monoclinic ordered Hg$_{0.125}$Zn$_{0.875}$Se$_{0.125}$Te$_{0.875}$ (space group Pm), neutral missing Te atom (site 2 of 7), 32-atom cell by DFT (LDA) → computed widest DOS gap near the Fermi level E$_{F}$ 0.700 eV, computed HOMO-LUMO energy gap ΔE$_{HL}$ 0.700 eV
Ga7Te10 (space group R32), Ti substituting for Te (site 4 of 5), 1 in 20 by HISS → computed widest DOS gap near the Fermi level E$_{F}$ 1.277 eV, computed HOMO-LUMO energy gap ΔE$_{HL}$ 1.277 eV
InNbO4 (space group P2/c), Cu substituting for In, 25% Cu by DD-RSH-CAM (remark: doubtful) → computed widest DOS gap near the Fermi level E$_{F}$ 3.687 eV
tetragonal BeZnTe$_{2}$ (space group P$\bar{4}$m2), neutral missing Te atom, 32-atom cell by DFT-PBEsol → computed widest DOS gap near the Fermi level E$_{F}$ 1.661 eV, computed HOMO-LUMO energy gap ΔE$_{HL}$ 1.661 eV
tetragonal ordered Cs$_{1.5}$Rb$_{0.5}$Te (space group P$\bar{4}$m2), neutral missing Cs atom (site 1 of 3), 24-atom cell by DFT-PBEsol (remark: doubtful: the moment doesn't fit the electron count, so bands are partly filled on this k-mesh) → computed widest DOS gap near the Fermi level E$_{F}$ 1.910 eV, computed HOMO-LUMO energy gap ΔE$_{HL}$ 0.000 eV
4H-carborundum, Si-site As (site 2 of 2), 1 in 16 by DFT-HSE06 → computed widest DOS gap near the Fermi level E$_{F}$ 2.878 eV, computed HOMO-LUMO energy gap ΔE$_{HL}$ 0.000 eV; vs observed: undoped SiC (4H, P63mc): band gap = 3.3 eV (approximate)
rhombohedral Te$_{4}$O$_{9}$ (space group R$\bar{3}$), Te-site Bi (6-fold site), 1 in 8 by DFT-r2SCAN → computed widest DOS gap near the Fermi level E$_{F}$ 1.502 eV, computed HOMO-LUMO energy gap ΔE$_{HL}$ 0.000 eV
monoclinic PtBr$_{2}$I$_{2}$ (space group C2/m), Pt-site Cr, 1 in 5 by r2SCAN+D3(BJ) (remark: doubtful: the moment doesn't fit the electron count, so bands are partly filled on this k-mesh) → computed widest DOS gap near the Fermi level E$_{F}$ 0.506 eV, computed HOMO-LUMO energy gap ΔE$_{HL}$ 0.000 eV
alpha-La$_{2}$W$_{2}$O$_{9}$, La-site Sr (site 2 of 2), 1 in 4 by r2SCANh → computed widest DOS gap near the Fermi level E$_{F}$ 2.377 eV, computed HOMO-LUMO energy gap ΔE$_{HL}$ 2.037 eV, M$_{tot}$ per cell 1 μ_B, max. atomic spin moment m$_{s}$ 0.544 μ_B
HSbS2 (space group P-1), neutral Sb-on-S antisite (next to 1 H), 32-atom cell by HSE06+D3(BJ) (remark: doubtful: a missing or small moment may come from starting with too little spin, or none) → computed widest DOS gap near the Fermi level E$_{F}$ 0.891 eV, computed HOMO-LUMO energy gap ΔE$_{HL}$ 0.000 eV, M$_{tot}$ per cell 0.000 μ_B, max. atomic spin moment m$_{s}$ 0.000 μ_B
monoclinic LiOsCl$_{6}$ (space group C2/m), neutral Cl-on-Li antisite, 32-atom cell by DFT-HSE06 → computed widest DOS gap near the Fermi level E$_{F}$ 1.794 eV, computed HOMO-LUMO energy gap ΔE$_{HL}$ 1.794 eV, M$_{tot}$ per cell 0.000 μ_B, max. atomic spin moment m$_{s}$ 1.844 μ_B
monoclinic Sc$_{3}$AlO$_{6}$ (space group C2/m), Sc-site Ti (5-fold site), 1 in 12 by DFT-HSE06 → computed widest DOS gap near the Fermi level E$_{F}$ 3.005 eV, computed HOMO-LUMO energy gap ΔE$_{HL}$ 3.005 eV, M$_{tot}$ per cell 1 μ_B, max. atomic spin moment m$_{s}$ 0.722 μ_B
monoclinic Ba$_{2}$ZnO$_{3}$ (space group C2/c), O-site P (site 3 of 4), 1 in 12 by AM05 → computed widest DOS gap near the Fermi level E$_{F}$ 2.019 eV, computed HOMO-LUMO energy gap ΔE$_{HL}$ 0.000 eV
quartz-type germanium oxide, Ge-site Pt, 1 in 9 by DFT-HSE06 → computed widest DOS gap near the Fermi level E$_{F}$ 2.169 eV, computed HOMO-LUMO energy gap ΔE$_{HL}$ 2.169 eV, M$_{tot}$ per cell 2 μ_B, max. atomic spin moment m$_{s}$ 0.817 μ_B; vs observed: undoped GeO2 (hexagonal, quartz type, P3121): band gap = 6.6 eV
LN-type zinc metatitanate, Ti-site Ni, 1 in 8 by CAM-B3LYP → computed widest DOS gap near the Fermi level E$_{F}$ 5.638 eV, computed HOMO-LUMO energy gap ΔE$_{HL}$ 5.638 eV; vs observed: undoped ZnTiO3 (R-3): band gap = 3.1 eV
tialite (aluminium titanate), O-site S (next to 2 Al and 1 Ti), 1 in 30 by DFT-r2SCAN → computed widest DOS gap near the Fermi level E$_{F}$ 2.777 eV, computed HOMO-LUMO energy gap ΔE$_{HL}$ 2.777 eV
rhombohedral Bi2Se3 (space group R-3m), Te substituting for Se (6-fold site), 1 in 21 by HSE06+D3(BJ) → computed widest DOS gap near the Fermi level E$_{F}$ 0.639 eV, computed HOMO-LUMO energy gap ΔE$_{HL}$ 0.639 eV; vs observed: undoped Bi2Se3 (R-3m): band gap = 0.29 eV
orthorhombic In$_{4}$NP$_{3}$ (space group Pmm2), neutral missing N atom, 32-atom cell by CAM-B3LYP (remark: doubtful: the moment doesn't fit the electron count, so bands are partly filled on this k-mesh) → computed widest DOS gap near the Fermi level E$_{F}$ 0.442 eV, computed HOMO-LUMO energy gap ΔE$_{HL}$ 0.000 eV, M$_{tot}$ per cell 0.750 μ_B, max. atomic spin moment m$_{s}$ 0.053 μ_B
orthorhombic lanthanum orthotantalate by B3PW91 → computed widest DOS gap near the Fermi level E$_{F}$ 5.217 eV, computed HOMO-LUMO energy gap ΔE$_{HL}$ 5.217 eV
orthorhombic Mg$_{2}$Zn$_{5}$Te$_{7}$ (space group Imm2), neutral missing Te atom (site 2 of 4), 28-atom cell by TASK → computed widest DOS gap near the Fermi level E$_{F}$ 2.503 eV, computed HOMO-LUMO energy gap ΔE$_{HL}$ 2.503 eV
trigonal ordered Cd$_{0.875}$Hg$_{0.125}$S (space group P3m1), neutral missing S atom (site 8 of 8), 48-atom cell by DFT-PBEsol → computed widest DOS gap near the Fermi level E$_{F}$ 0.782 eV, computed HOMO-LUMO energy gap ΔE$_{HL}$ 0.782 eV
monoclinic YScIn$_{2}$N$_{4}$ (space group P2/m), neutral Y-on-Sc antisite, 32-atom cell by DFT-HSE06 → computed widest DOS gap near the Fermi level E$_{F}$ 2.949 eV, computed HOMO-LUMO energy gap ΔE$_{HL}$ 2.949 eV
trigonal Hf$_{3}$Sn$_{2}$S$_{5}$Se$_{5}$ (space group P3m1) by r2SCAN+rVV10 → computed widest DOS gap near the Fermi level E$_{F}$ 0.621 eV, computed HOMO-LUMO energy gap ΔE$_{HL}$ 0.621 eV
orthorhombic ordered Ga$_{0.5}$Al$_{0.5}$As$_{0.25}$Sb$_{0.75}$ (space group Pmm2), neutral As-on-Ga antisite (next to 2 As and 2 Sb), 32-atom cell by DFT-HSE06 → computed widest DOS gap near the Fermi level E$_{F}$ 0.692 eV, computed HOMO-LUMO energy gap ΔE$_{HL}$ 0.692 eV
SnS2 (space group I-42d) by DFT-HSE06 → computed widest DOS gap near the Fermi level E$_{F}$ 3.016 eV, computed HOMO-LUMO energy gap ΔE$_{HL}$ 3.016 eV; vs observed: SnS2 (2H): band gap = 2.18 eV
rock-salt lead(II) telluride, Pb-site Zn, 1 in 16 by DFT (LDA) → computed widest DOS gap near the Fermi level E$_{F}$ 0.714 eV, computed HOMO-LUMO energy gap ΔE$_{HL}$ 0.714 eV; vs observed: undoped PbTe (rock salt, Fm-3m): band gap = 0.19 eV (4 K, earlier experiment)
trigonal GaAl$_{5}$P$_{4}$As$_{2}$ (space group P3m1) by DFT-HSE06 → computed widest DOS gap near the Fermi level E$_{F}$ 1.817 eV, computed HOMO-LUMO energy gap ΔE$_{HL}$ 1.817 eV
chalcopyrite copper aluminum telluride by DFT-HSE06 → computed widest DOS gap near the Fermi level E$_{F}$ 2.221 eV, computed HOMO-LUMO energy gap ΔE$_{HL}$ 2.221 eV; vs observed: band gap = 2.06 eV
AcFBrI, F-site S in a sheet, 1 in 9 by DFT-HSE06 → computed widest DOS gap near the Fermi level E$_{F}$ 2.806 eV, computed HOMO-LUMO energy gap ΔE$_{HL}$ 1.573 eV, M$_{tot}$ per cell 1 μ_B, max. atomic spin moment m$_{s}$ 0.420 μ_B
monoclinic ordered GeS$_{0.125}$Se$_{0.625}$Te$_{0.25}$ (space group Pm), Ge-site Ga (site 6 of 8), 1 in 16 by DFT-HSE06 → computed widest DOS gap near the Fermi level E$_{F}$ 1.037 eV, computed HOMO-LUMO energy gap ΔE$_{HL}$ 0.000 eV
Sr2PbO4-type cadmium orthostannate, Cd-site Rh, 1 in 8 by DD-RSH-CAM (remark: doubtful) → computed widest DOS gap near the Fermi level E$_{F}$ 2.408 eV
trigonal CdZn$_{5}$O$_{6}$ (space group P31m), neutral Cd-on-Zn antisite (site 1 of 2), 36-atom cell by DFT-HSE06 → computed widest DOS gap near the Fermi level E$_{F}$ 2.015 eV, computed HOMO-LUMO energy gap ΔE$_{HL}$ 2.015 eV